DFT results

Experimentally, C30H12O4 (P-1) has a volume of 9.64 Å³/atom (100 K, diffraction). C30H12O4 (space group P-1) was studied in rVV10, where its volume equals 9.5 Å³/atom. TiIr₂Al₅ (space group No. 139) was studied in HSE06 hybrid DFT, where its volume equals 14.9 Å³/atom. Experimentally, WB2 (P6/mmm) has a volume of 8.03 Å³/atom (diffraction). WB₂ (space group No. 166) was studied in HSE06 hybrid DFT, where its volume equals 9.5 Å³/atom. Fe₂Al (space group No. 164) was studied in r2SCAN meta-GGA, where its volume equals 12.3 Å³/atom. As measured, unstrained Bi4Se3 (R-3m) has a volume of 30.08 Å³/atom (diffraction). laitakarite (Bi₄Se₃) ((101̄0) biaxial strain, ε = -2%) was studied in r2SCAN+D3(BJ), where its volume equals 29.9 Å³/atom. Within optB88-vdW, 2H-NbS2 (space group P63/mmc) is found to have a volume of 19.4 Å³/atom. Ba₄Zr₃O₁₀ (space group No. 139) was studied in HSE06 hybrid DFT, where its volume equals 15.6 Å³/atom. When C9H3Cl2NO2S (C2/c) is measured, the volume is 13.11 Å³/atom (120 K, diffraction). C₉H₃Cl₂NO₂S (space group No. 15) was studied in rVV10, where its volume equals 12.7 Å³/atom. In experiments on NbRu2Al (Fm-3m), the volume is 14.43 Å³/atom (diffraction). Within DFT (PBEsol), NbRu₂Al (space group No. 123) (P4/mmm chemical order, 33% hetero-pairs) is found to have a volume of 14.4 Å³/atom. Within DFT (PBEsol), Pb2Sn2MgCdSe6 (space group C2) is found to have a volume of 25.4 Å³/atom. Within vdW-DF-cx, WZnAl₂ (space group No. 139) is found to have a volume of 14.7 Å³/atom. TaRu8 (space group I4/mmm) was studied in PET-OMat-S (machine-learned potential), where its volume equals 14.3 Å³/atom. MoIrCo3Ni3 (space group P-4m2) was studied in MACE-MPA-0 (machine-learned potential), where its volume equals 11.8 Å³/atom. Within HSE06 hybrid DFT, SrCaTeO5 (space group P1) is found to have a volume of 15.8 Å³/atom. When C4H6N6O3 (C2/c) is measured, the volume is 9.76 Å³/atom (100 K, diffraction). Within HSE06+D3, C₄H₆N₆O₃ (space group No. 15) is found to have a volume of 9.7 Å³/atom. As measured, Ta2SnO6 (Cc) has a volume of 12.85 Å³/atom (diffraction). Within r2SCAN meta-GGA, thoreaulite (Ta₂SnO₆) is found to have a volume of 13.0 Å³/atom. RuIrCo (space group No. 156) was studied in PET-OMat-S (machine-learned potential), where its volume equals 13.2 Å³/atom. Within vdW-DF3-opt1, TaCu₂Al₅ (space group No. 139) (under 6 GPa) is found to have a volume of 13.8 Å³/atom. Within PET-OMat-S (machine-learned potential), Sr3FeRuO8 (space group R3m) is found to have a volume of 15.1 Å³/atom. Al₂In₄SbPAs₄ (space group No. 8) was studied in HSE06 hybrid DFT, where its volume equals 27.0 Å³/atom. Within MACE-MPA-0+D3(BJ) (machine-learned potential), Sc₄As₂Se₃ (space group No. 12) is found to have a volume of 21.7 Å³/atom. Within DFT (PBEsol), Pb₃MgS₄ (space group No. 123) is found to have a volume of 24.0 Å³/atom. CrPd₂Cu₆ (space group No. 12) was studied in DFT (PBEsol), where its volume equals 12.4 Å³/atom. Within rVV10, ordered HfSe₁.₂₅S₀.₇₅ (space group No. 6) (Pm chemical order, 46% hetero-pairs) is found to have a volume of 25.0 Å³/atom. InAl₃As₂P₂ (space group No. 156) was studied in DFT-LDA, where its volume equals 22.4 Å³/atom. In₃AlAs₂Sb₂ (space group No. 25) was studied in DFT (PBEsol), where its volume equals 29.9 Å³/atom. CuAl₂S₃I (space group No. 8) was studied in PET-MAD-S 1.6 (machine-learned potential), where its volume equals 22.3 Å³/atom. Ba₃SiS₄O (space group No. 160) (under 0.5 GPa) was studied in r2SCAN+SOC, where its volume equals 27.7 Å³/atom. Within MACE-MPA-0 (machine-learned potential), Sr₂BaNbO₆ (space group No. 12) is found to have a volume of 17.0 Å³/atom. Within r2SCAN meta-GGA, L21 MnCo₂Sb is found to have a volume of 13.3 Å³/atom. Within r2SCAN meta-GGA, HgMgSe2 (space group R3m) is found to have a volume of 27.9 Å³/atom. Within DFT (PBEsol), TlSe-type InGaSe2 (space group I4/mcm) (at 1 GPa) is found to have a volume of 23.8 Å³/atom.